Calculated properties

GaLi₂NaI₄ (I4/mmm) | LDA | volume 28 Å³/atom
VLiF₆ (C2/m), +2.4% strain applied along the [001] axis | PET-OMAD-S (machine-learned potential) | volume 14 Å³/atom
CdAu (P4/mmm) | r²SCAN | volume 19 Å³/atom; vs observed: CdAu (Pm-3m): volume = 18.30 Å³/atom (diffraction)
nickel digermanide (Pnnm) | r2SCAN+rVV10 | volume 15 Å³/atom
Mg₂SSe (P3m1) | PBEsol | volume 24 Å³/atom
Hf₅Sc (P6̄2m) | TM | volume 22 Å³/atom
AlMnF₅ (Immm) | r²SCAN | volume 12 Å³/atom; vs observed: AlMnF5 (Cmcm): volume = 12.03 Å³/atom (diffraction)
Rh₂SbAsSe₂ (P2₁) | TM | volume 19 Å³/atom
Cu₂YAs₂ (P3̄m1) | OFR2 | volume 18 Å³/atom
NbSi (Pnma) | PET-OMAD-S (machine-learned potential) | volume 15 Å³/atom
SnTa₅ (Cmmm) | r2SCAN+D3(BJ) | volume 18 Å³/atom
In3GaAs2Sb2 (Pmm2) | r²SCAN | volume 30 Å³/atom
GaRuTi (P6̄2m) | r2SCAN+SOC | volume 15 Å³/atom
SnZrTiS₆ (Cm), (001) biaxial strain, ε = -0.8% | HSE06+D3(BJ) | volume 20 Å³/atom
costibite CoSbS (Pmn21) | r²SCAN | volume 17 Å³/atom; vs observed: volume = 17.15 Å³/atom (diffraction)
PdLaAs (Cmcm) | r²SCAN | volume 22 Å³/atom